Crystal, Space group, Method, Remark, Atomic volume [Å^3/atom], lab value
Ag1 Au1 Se4 Sn1 Sr1, "C2, monoclinic", DFT (PBEsol), -, 26.5, -
Fe3 Ti2 Zr1, "P4/mmm, tetragonal", DFT (PBEsol), -, 13.4, -
Cd4 S2 Te3 Zn1, "Cm, monoclinic", r2SCAN meta-GGA, -, 29.8, -
Al2 Cu3 Zn1, "Imma, orthorhombic", r2SCAN meta-GGA, -, 12.7, -
Mo3 Ti1, "P21/m, monoclinic", DFT (PBEsol), -, 15.3, -
In1 N1 O2, "P3121, trigonal", r2SCAN meta-GGA, -, 15.4, -
MgHf5N6, C2/m, PET-OMAD-S (machine-learned potential), -, 11.2, -
Au2Cl3F, C2, rVV10, -, 23.1, -
Sr2MgH6, P-3m1, DFT-LDA, -, 11.2, -
F6 K1 Li1 Rh1 Tl1, "F-43m, cubic", DFT (PBEsol), -, 13.4, -
Au3 Pt1, "Pmmm, orthorhombic", r2SCAN meta-GGA, -, 16.9, -
Ni2 Pd1 Sn4, "R-3m, rhombohedral", DFT (PBEsol), -, 18.8, -
Mg4NbPd5, P4/mmm, PET-MAD-S 1.6 (machine-learned potential), -, 15.8, -
La4 O2 Sn3 Sr2, "I4/mmm, tetragonal", MACE-MPA-0 (machine-learned potential), -, 29.9, -
Cs2LiFeCl6, Fm-3m, HSE06 hybrid DFT, not the ground state, 26.6, -
Hf2 Se3, "P21/m, monoclinic", PET-OMAD-S (machine-learned potential), -, 21.9, -
Ruddlesden-Popper Sr2TiO4, I4/mmm, SevenNet-0 (machine-learned potential), -, 14.0, volume 13.58 Å³/atom (diffraction)
Bi1 N1 O4, "Aem2, orthorhombic", r2SCAN+D3(BJ), -, 13.2, -
Ge6 S2 Se1 Sn4 Te7, "Pm, monoclinic", DFT (PBEsol), -, 26.1, -
FeO, Fm-3m, DFT (PBEsol), -, 9.6, "volume 10.12 Å³/atom (298 K, diffraction)"
Hf1 Y1 Zn6, "P-6m2, hexagonal", r2SCAN-L, -, 16.9, -
Rb2GeClIBr2, Immm, PET-MAD-S 1.6 (machine-learned potential), -, 37.9, -
Zn2Sn2PBiSb2, C2, PET-OMAD-S (machine-learned potential), -, 29.1, -
Co3 Ge1 Mn2, "Cmmm, orthorhombic", DFT (PBEsol), -, 11.3, -